Computed values

formula & space group & case & measured & functional & result \\
\hline
B2 PtAl & Pm-3m & - & - & DFT-r2SCAN & density of states N(E) averaged over approximately E_F ± 0.4 eV 0.323 states/eV per atom \\
Hf4IrNi2Zn & R-3m & - & - & DFT-r2SCAN & V/N 16.7 Å³ per atom \\
V2InC & P63/mmc & - & - & DFT-r2SCAN & V/N 13.3 Å³ per atom \\
Cs2BiSbTe4 & Pm & superlattice with 1/1 periodicity & - & DFT-r2SCAN & calculated energy band gap 0.97 eV \\
Mo4Co2CuNi & Pmm2 & superlattice with 2/2 periodicity & - & DFT-PBEsol & V/N 12.7 Å³ per atom \\
VSe2H & - & two-dimensional crystal, parallel-stacked bilayer, Se on top of Se & - & TASK & E_vac − E_VBM 5.79 eV \\
NiB & Cmcm & - & a = 2.925, b = 7.396, c = 2.966 Å (diffraction, on the paper's own axes), density = 7.13 g/cm³ (CrB type) & DFT-r2SCAN & a-axis length 2.920 Å; lattice parameter b 7.307 Å; lattice constant c 2.962 Å; density 7.306 g/cm^3; average nearest-neighbor distance 1.934 Å; average distance between B and its 2 nearest neighbours 1.783 Å \\
FeCo2Ni2Pt & Amm2 & superlattice with 1/1 periodicity & - & DFT-r2SCAN & density of states N(E) averaged over approximately E_F ± 0.4 eV 0.775 states/eV per atom; spin polarization near E_F -60.79 %; largest local magnetic moment (spin contribution) 3.001 μ_B \\
InGaBiAs & Pmm2 & superlattice with 3/3 periodicity & - & DFT-r2SCAN & V/N 30.1 Å³ per atom \\
Y2AuZn & Pmma & - & - & DFT-PBEsol & calculated energy band gap 0.00 eV \\
MgCuAgSnTe4 & P222 & superlattice with 1/1 periodicity & - & DFT-r2SCAN & density 5.405 g/cm^3; average nearest-neighbor distance 2.667 Å; a-axis length 6.240 Å; lattice parameter b 6.295 Å; lattice constant c 6.451 Å; average distance between Cu and its 4 nearest neighbours 2.590 Å \\
HfZrCdC & C2/m & superlattice with 2/2 periodicity & - & DFT-r2SCAN & density 9.401 g/cm^3; average nearest-neighbor distance 2.393 Å; a-axis length 18.23 Å; lattice parameter b 3.293 Å; lattice constant c 9.277 Å; lattice angle β of the conventional cell 90.01 deg \\